## vacancy-ordered double perovskite cesium tellurium iodide
HSE06 results
calculated direct gap E_g^dir: 2.33 eV

## rhombohedral cesium germanium bromide [R3m, No. 160]
r²SCAN0 results
calculated direct gap E_g^dir: 2.97 eV

## zinc-blende indium phosphide
B3LYP results
calculated direct gap E_g^dir: 1.27 eV
experimental value: band gap 1.35 eV (cubic (-43m))

## thallium(I) oxide [R-3m, No. 166]
r²SCAN+D3 results
calculated direct gap E_g^dir: 0.97 eV

## Tl2Hg3Se4 [C2/c, No. 15]
PBE results
calculated direct gap E_g^dir: 1.41 eV
experimental value: optical gap 1.57 eV (at an unstated temperature)

## Cs2Hg3S4 [Ibam, No. 72], on the r2SCAN+rVV10 structure
QSGW results
calculated direct gap E_g^dir: 3.82 eV
experimental value: optical gap 2.8 eV (roughly, at an unstated temperature)

## LiBa4Ga5Se12 [P-42_1c, No. 114]
B3LYP results
calculated direct gap E_g^dir: 2.95 eV

## K2PdSe10 [Pbam, No. 55]
revPBE results
remark: it relaxed far from the starting structure
calculated direct gap E_g^dir: 1.30 eV